Simulation summary

Crystal & Symmetry & System & Theory & Result & observed \\
\hline
TaGa3 & P6/mmm & - & r2SCAN meta-GGA & G 90.8 GPa; tensile modulus 224 GPa & - \\
Rb$_2$PbTe$_2$ & Ibam, orthorhombic & - & r2SCAN meta-GGA & net magnetization 0.00 μ_B/atom & - \\
KSb(PO$_4$)$_2$ & R$\bar{3}$, rhombohedral & - & r2SCAN meta-GGA & volumetric mass density 3.47 g/cm3; formation energy ΔE$_{cp}$ relative to the most competing phases -22 meV atom⁻¹; cohesive energy 4.92 eV/atom & - \\
stibiotantalite (TaSbO$_4$) & - & - & QSGW with the vertex & bandgap E$_g$ (QSGW + vertex) 5.28 eV; minimum vertical gap E$_g$,dir at the vertex-corrected QSGW level 5.28 eV & band gap 3.7 eV (powder, diffuse reflectance) \\
NaLiAl$_2$Te$_4$ & I$\bar{4}$, tetragonal & - & HSE06 hybrid DFT & computed electronic band gap 3.22 eV & - \\
iridium (Ir) & Fm$\bar{3}$m, cubic & - & r2SCAN meta-GGA & ΔE$_f$ 0.08 eV/atom & - \\
HfCu$_2$As$_2$ & P$\bar{3}$m1, trigonal & (0001) surface, sites: 1 & RPA, on RPBE's structures & RPA adsorption energy of OH 1.29 eV & - \\
MnTi$_2$O$_5$ & Cmcm, orthorhombic & - & r2SCAN meta-GGA & mean atomic volume 11.7 Å^3/atom & - \\
RbSbO$_3$ & Pnn2, orthorhombic & - & HSE06 hybrid DFT & computed smallest valence-to-conduction band separation at the same k-point 3.76 eV; computed band gap with SOC 3.77 eV & - \\
beta-magnesium molybdate & C2/m, monoclinic & - & HSE06 hybrid DFT & net magnetization 0.00 μ_B/atom & - \\
LaNi2As2 & P4/nmm & (112) surface & RPBE & non-dissociative CO$_2$ adsorption energy with the RPBE functional -0.69 eV & - \\
ZrNi4Si2 & P42/mnm & interstitial C & r2SCAN meta-GGA & binding energy of a single interstitial C atom -1.59 eV; lattice volume expansion due to a single carbon interstitial 8.2 Å3; change in total magnetic moment of the cell on adding one C atom 0.00 Bohr magnetons & - \\